First-principles data

Calculations on CsCl-type PdLi [Pm-3m] with r²SCAN (remark: without LO-TO splitting) yield a top zone-centre optical mode of 377 cm^-1.
With PET-OMat-S (machine-learned potential), we obtain for Ni3In [P63/mmc] (+1.5% biaxial strain in the (11-20) plane) (remark: without LO-TO splitting) a top zone-centre optical mode of 253 cm^-1.
With GFN1-xTB (tight binding), we obtain for tetragonal B2 N1 P1 [P$\bar{4}$m2] (remark: without LO-TO splitting) a top zone-centre optical mode of 909 cm^-1.
With PBEsol, we obtain for tetragonal Al1 Cu2 Ga1 S4 [I$\bar{4}$] (remark: without LO-TO splitting) a top zone-centre optical mode of 431 cm^-1.
With PET-OMat-S (machine-learned potential), we obtain for rhombohedral As3 In7 P2 Sb2 [R3m] (under uniaxial strain of -2.25% in the [1$\bar{1}$00] direction, other dimensions fixed) (remark: without LO-TO splitting) a top zone-centre optical mode of 298 cm^-1.
With r²SCAN+D3(BJ)-ATM, we obtain for rhombohedral Ag1 Cl3 Mg1 [R$\bar{3}$] (ε$_{biax}$ = +4.5% in the (0001) plane, all other strains zero) (remark: without LO-TO splitting) a top zone-centre optical mode of 271 cm^-1.
With MACE-MPA-0 (machine-learned potential), we obtain for tetragonal Au1 Mg4 [I4/mmm] (remark: without LO-TO splitting) a top zone-centre optical mode of 265 cm^-1.
Calculations on hexagonal C1 Ti2 Zr1 [P6$_3$/mmc] with PBEsol (remark: without LO-TO splitting) yield a top zone-centre optical mode of 640 cm^-1.
Calculations on trigonal Al2 Ga1 In3 N6 [P3m1] ((0001) in-plane biaxial strain of -2.4%) with HSE06 (remark: without LO-TO splitting) yield a top zone-centre optical mode of 836 cm^-1.
Calculations on In2TiCl6 [C2/m] with rVV10 (remark: without LO-TO splitting) yield a top zone-centre optical mode of 315 cm^-1.
Calculations on Cs2AuCl [R-3m] with vdW-DF2 (remark: without LO-TO splitting) yield a top zone-centre optical mode of 114 cm^-1.
Calculations on YAlO3 [Imma] (-1% uniaxial strain along [100]) with r²SCAN (remark: without LO-TO splitting) yield a top zone-centre optical mode of 787 cm^-1.
In the lab, BiSBr (Pnma) shows a highest zone-centre phonon of 287 cm⁻¹ (at room temperature, by Raman spectroscopy, on crystals). With r²SCAN+D3(BJ), we obtain for monoclinic bismuth sulfobromide (BiSBr) [P2$_1$/m] (remark: without LO-TO splitting) a top zone-centre optical mode of 266 cm^-1.
Calculations on trigonal As1 Cs1 H1 K1 [P3m1] with B1WC (remark: without LO-TO splitting) yield a top zone-centre optical mode of 1940 cm^-1.
With SevenNet-0 (machine-learned potential), we obtain for CaMoN2 [P63/mmc] (remark: without LO-TO splitting) a top zone-centre optical mode of 788 cm^-1.
With PBEsol, we obtain for monoclinic Ac1 Rb2 Te4 Y1 [P2/m] (remark: without LO-TO splitting) a top zone-centre optical mode of 154 cm^-1.